{"compound": "C8H6Se2", "space_group": "P2_1/c, no. 14", "system": "at 1 GPa", "method": "DFT (LDA)", "calculated band gap [eV]": 2.07}
{"compound": "Al3As2InP2", "space_group": "P3m1, no. 156", "system": "-1% uniaxial strain along [11-20]", "method": "DD-PBE0", "calculated band gap [eV]": 2.03}
{"compound": "LaRuSiSn", "space_group": "P2_1/m, no. 11", "method": "DFT (LDA)", "calculated band gap [eV]": 0.00}
{"compound": "As3PSn2Zn2", "space_group": "C2, no. 5", "method": "N12", "calculated band gap [eV]": 0.23}
{"compound": "InGaAs2", "space_group": "P3m1", "method": "HSE12s", "calculated band gap [eV]": 0.54, "lab value": "Ga0.5In0.5As (alloy, F-43m): band gap = 0.72 eV (polycrystal, 300 K, direct, n = 5e16 to 2.5e18 cm-3, photoconductivity)"}
{"compound": "Ba2Au6SiGe", "space_group": "P4mm", "system": "at 4 GPa", "method": "mBEEF", "calculated band gap [eV]": 0.00}
{"compound": "C3Nb2Ta2Ti2", "space_group": "C2/m, no. 12", "system": "+1.5% biaxial strain in the (001) plane", "method": "DFT-PBEsol", "calculated band gap [eV]": 0.00}
{"compound": "Ba3Bi2Ni2O12Sr", "space_group": "P-4m2, no. 115", "method": "DFT-HSE06", "calculated band gap [eV]": 0.00}
{"compound": "AgAl15Nb3Ni2", "space_group": "Cm, no. 8", "method": "GAM", "calculated band gap [eV]": 0.00}
{"compound": "Hf2Mn3Ta", "space_group": "R-3m, no. 166", "method": "HSE03", "calculated band gap [eV]": 0.00}
{"compound": "SnTi3", "space_group": "Pm-3m, no. 221", "system": "+1.6% biaxial strain in the (001) plane", "method": "DFT (LDA)", "calculated band gap [eV]": 0.00}
{"compound": "α-AlH3", "system": "at 15 GPa", "method": "DFT-PBEsol", "calculated band gap [eV]": 2.56, "lab value": "AlH3 (R-3c) at ambient pressure: optical gap = 3.72 eV (powder, UV-vis diffuse reflectance absorption edge)"}
{"compound": "K2Li4Ac2BiSb3", "space_group": "Cm", "system": "on the lattice of Rb2Li4Ac2BiSb3", "method": "DFT-HSE06", "calculated band gap [eV]": 1.10}
{"compound": "LaSi3", "space_group": "Pm-3m, no. 221", "method": "DFT (LDA)", "calculated band gap [eV]": 0.00}
{"compound": "In5GaP3Sb3", "space_group": "P3m1", "system": "+1.2% uniaxial strain along [0001]", "method": "SG4", "calculated band gap [eV]": 0.00}
{"compound": "K4Pt2SeTe3", "space_group": "Cm, no. 8", "system": "+0.8% biaxial strain in the (100) plane", "method": "DFT-HSE06", "calculated band gap [eV]": 1.57}
{"compound": "AgCd2GaS4", "space_group": "Pm, no. 6", "system": "on the lattice of AgCd2GaSe4", "method": "DFT-PBEsol", "calculated band gap [eV]": 0.00, "lab value": "unstrained AgCd2GaS4 (Pmn21): band gap = 2.28 eV (single crystal, 297 K, optical absorption edge)"}
{"compound": "W2Co", "space_group": "Cmcm", "method": "r²SCAN+SOC", "calculated band gap [eV]": 0.00}
{"compound": "C2Nb4Pb", "space_group": "R-3m, no. 166", "method": "HSEsol", "calculated band gap [eV]": 0.00}
{"compound": "K2Au4AsP", "space_group": "P1", "method": "DFT-r2SCAN", "calculated band gap [eV]": 0.53}
{"compound": "Mn2Zn3Zr", "space_group": "P4/mmm, no. 123", "system": "-1% biaxial strain in the (001) plane", "method": "N12", "calculated band gap [eV]": 0.00}
{"compound": "Cs2AlInC4O12", "space_group": "P-1", "system": "on the lattice of Cs2AlGaC4O12", "method": "DD-r²SCANH", "calculated band gap [eV]": 8.11}
{"compound": "C5FeO5", "space_group": "C2/c, no. 15", "system": "at 1 GPa", "method": "r²SCAN+rVV10", "calculated band gap [eV]": 3.76}
{"compound": "Hg3STe3Zn", "space_group": "R3m, no. 160", "system": "+3.6% shear strain between [11-20] and [0001]", "method": "GW (G0W0@r²SCAN)", "calculated band gap [eV]": 0.35}
{"compound": "Al5As3Se3", "space_group": "Pmm2, no. 25", "system": "at 0.5 GPa", "method": "DD-r²SCANH", "calculated band gap [eV]": 2.34}
{"compound": "Ba2LaAcO4I2", "space_group": "Pm", "system": "Amm2 order with 53% unlike pairs", "method": "HSE03", "calculated band gap [eV]": 4.43}
{"compound": "Al2CdO6Sn", "space_group": "P-3m1, no. 164", "method": "rev-vdW-DF2", "calculated band gap [eV]": 0.00}
{"compound": "C54 Al2Ru", "system": "+3.6% uniaxial strain along [010]", "method": "sX-LDA", "calculated band gap [eV]": 0.21, "lab value": "unstrained Al2Ru (Fddd): band gap = 0.3 eV (polycrystal, 95% dense, Arrhenius fit of resistivity above 500 K)"}
{"compound": "As2B2GaSb", "space_group": "Imm2, no. 44", "system": "-0.5% biaxial strain in the (100) plane", "method": "DFT-PBEsol", "calculated band gap [eV]": 0.00}
{"compound": "Pt2S10SnV2", "space_group": "Cm, no. 8", "method": "HSE06+D3(BJ)", "calculated band gap [eV]": 0.00}
{"compound": "AgLa4O7", "space_group": "C2/m, no. 12", "method": "WC", "calculated band gap [eV]": 0.00}
{"compound": "CuIn3La3Pt2", "space_group": "P-62m, no. 189", "system": "+4.5% shear strain between [0001] and [1-100]", "method": "DFT-HSE06", "calculated band gap [eV]": 0.00}